Calculations on rhombohedral InSbGeTe4 (R3m) (under biaxial strain of +2% in the (0001) plane) with r2SCAN+rVV10 yield a cell parameter a of 4.338 Å, a cell parameter along the c axis of 39.76 Å, a crystallographic density Dx of 6.301 g/cm³, a mean NN distance of 2.965 Å, a shortest center-to-vertex distance in the Sb coordination polyhedron of 3.001 Å and a first-shell Sb bond distance (max.) of 3.216 Å. In the lab, unstrained InSbGeTe4 (trigonal) shows a density of 6.4722 g/cm³ (X-ray density from lattice parameters).

Calculations on MgLi2SbS4 (I-42m) with HSE06 yield an average volume per atom of 22.8 Å^3/atom.

Calculations on monoclinic InHg2CuTe4 (Cm) (+3.6% biaxial strain in (010), no Poisson relaxation) with MACE-MPA-0 (machine-learned potential) yield an energy relative to the unstrained structure of 21.36 meV atom⁻¹ and a mean in-plane normal stress in the tension-positive convention of 2.585 GPa.

With rigid-ion Morse (force field), we obtain for hexagonal ordered Ba0.25Sr0.75O (P6_3/mmc) a mixing energy relative to BaO and SrO in the P63/mmc structure of 29.56 meV atom⁻¹.

With PBEsol, we obtain for monoclinic ordered YHf0.75Zr0.25As (C2/m) a θD from elastic constants of 314.2 K.

Calculations on orthorhombic PbSbO2Cl (Cmcm) with BEEF-vdW yield an average volume per atom of 20.0 Å^3/atom. Experiment gives it a volume of 18.69 Å³/atom (diffraction).

Calculations on hexagonal PbAt2 (P6_3mc) with r2SCAN+rVV10 yield a cell parameter a of 4.609 Å, a cell parameter along the c axis of 14.54 Å, a crystallographic density Dx of 7.787 g/cm³, a mean NN distance of 3.313 Å, a shortest center-to-vertex distance in the Pb coordination polyhedron of 3.313 Å and a first-shell Pb bond distance (max.) of 3.313 Å.

With HSE06+BSE, we obtain for hexagonal In2CN2O2 (P6_3/mmc) a refractive index at λ = 589 nm from the Bethe–Salpeter equation of 2.193.

Calculations on orthorhombic RhZnScO4 (Imma) (under biaxial strain of +1.5% in the (100) plane) with r2SCAN+D3(BJ) yield a lowest zone-centre optic mode frequency (negative when imaginary) of 122.8 cm-1.

Calculations on Ti6GaSn2 (P-62m) with PET-MAD-S 1.6 (machine-learned potential) yield an average volume per atom of 18.2 Å^3/atom.

With rVV10, we obtain for triclinic SeTe2 (P1) (under biaxial strain of -1% in the (001) plane) an energy relative to the unstrained structure of 1.745 meV atom⁻¹ and a mean in-plane normal stress in the tension-positive convention of -0.889 GPa.

Calculations on A15 BiNb3 with PET-OMAD-S (machine-learned potential) yield a polycrystalline shear modulus in the Voigt-Reuss-Hill approximation of 64.91 GPa, a VRH-averaged elastic modulus E of 171.5 GPa, an elastic stiffness coefficient c11 of 270.1 GPa, an elastic stiffness coefficient c12 of 104.6 GPa, an elastic stiffness coefficient c44 of 55.14 GPa and a highest Γ-point phonon frequency of the simulation cell of 212.0 cm-1.

With LDA, we obtain for rhombohedral ordered GeS0.5Te0.5 (R3m) (P = 2 GPa) a lowest zone-centre optic mode frequency (negative when imaginary) of -40.10 cm-1.

With PBEsol, we obtain for tetragonal InAg4 (I4/m) an elastic stiffness coefficient c33 of 121.0 GPa, an elastic stiffness coefficient c44 of 45.82 GPa, a Poisson's ratio (Voigt–Reuss–Hill average) of 0.400, a vL (polycrystal) of 3.645 km/s, a polycrystalline transverse sound velocity of 1.486 km/s and a θD from elastic constants of 192.8 K.

Calculations on orthorhombic ordered Mg0.5Cd0.25Zn0.25Te0.25Se0.75 (Pmm2) with LDA (remark: doubtful) yield a directional harmonic mean hole mass ⟨1/mh*⟩⁻¹ of 0.330 m0.

Calculations on tetragonal W3Al2V (P4/mmm) with PBEsol yield a calculated E_gap of 0.00 eV.

With r2SCAN, we obtain for Ca2Pt2Ga (C2/m) a density of states within about 0.4 eV of the Fermi energy of 0.403 states/eV per atom.

With HSE06, we obtain for tetragonal Sn4AuIr (P4/mmm) a formation energy per atom of -0.21 eV atom⁻¹.

With r2SCAN+D3(BJ)-ATM, we obtain for tetragonal RhV2Si2 (P4/mbm) an average volume per atom of 13.0 Å^3/atom.

Calculations on tetragonal CdCu2SiSe4 (I-42m) with LC-ωPBE yield a calculated E_gap of 6.37 eV.

With WC, we obtain for rhombohedral Ga2W (R-3m) a formation energy per atom of 0.56 eV atom⁻¹.

With PBEsol, we obtain for tetragonal NbVC2 (I4_1/amd) an elastic stiffness coefficient c33 of 689.4 GPa, an elastic stiffness coefficient c44 of 173.9 GPa, a Poisson's ratio (Voigt–Reuss–Hill average) of 0.230, a vL (polycrystal) of 9.237 km/s, a polycrystalline transverse sound velocity of 5.472 km/s and a θD from elastic constants of 838.2 K.

With r2SCAN, we obtain for orthorhombic BaAsF (Cmcm) (under biaxial strain of +2% in the (001) plane) a cell parameter a of 4.602 Å, a b-axis length of 15.04 Å, a cell parameter along the c axis of 4.301 Å, a crystallographic density Dx of 5.158 g/cm³, a mean NN distance of 2.600 Å and a shortest center-to-vertex distance in the F coordination polyhedron of 2.659 Å.

Calculations on rhombohedral PbAuAs (R3m) with evGW0@r2SCAN yield a calculated E_gap of 0.36 eV.

With r2SCAN+D4, we obtain for orthorhombic LuCaNO (Pmma) a lowest zone-centre optic mode frequency (negative when imaginary) of 61.39 cm-1, an ε∞ (isotropic average) of 4.683 and an orientationally averaged refractive index in the long-wavelength limit of 2.164.

Calculations on Rh2AgCu3 (P4/mmm) (on the lattice of Rh2AgZn3) with SOGGA11 yield a net spin moment of 0.24 μB/atom.

Calculations on tetragonal NiFeNbSi2 (I-4m2) with HSE06 yield a calculated E_gap of 0.00 eV.

Calculations on rhombohedral Bi3Sc2Sb3S12 (R3) with r2SCAN+SOC (remark: doubtful: it includes the strain energy of another functional's geometry) yield a formation energy per atom of -0.74 eV atom⁻¹.

With PBEsol, we obtain for rhombohedral RhBiF6 (R-3) a directional harmonic mean hole mass ⟨1/mh*⟩⁻¹ of 2.827 m0, a polycrystalline shear modulus in the Voigt-Reuss-Hill approximation of 16.96 GPa, a VRH-averaged elastic modulus E of 40.42 GPa, an elastic stiffness coefficient c11 of 36.23 GPa and an elastic stiffness coefficient c12 of 2.05 GPa.

Calculations on Au4In2Sn3BiSb2 (I-42m) with r2SCAN+SOC yield an average volume per atom of 25.7 Å^3/atom.

With PET-OMat-S (machine-learned potential), we obtain for alpha′-FeCo (-3% biaxial strain in (111), no Poisson relaxation) a lowest zone-centre optic mode frequency (negative when imaginary) of 250.1 cm-1.

With r2SCAN+D3(BJ)+SOC, we obtain for tetragonal SnRaLiNaSe4 (I-4) (+2.4% [001] uniaxial strain) an average volume per atom of 29.2 Å^3/atom.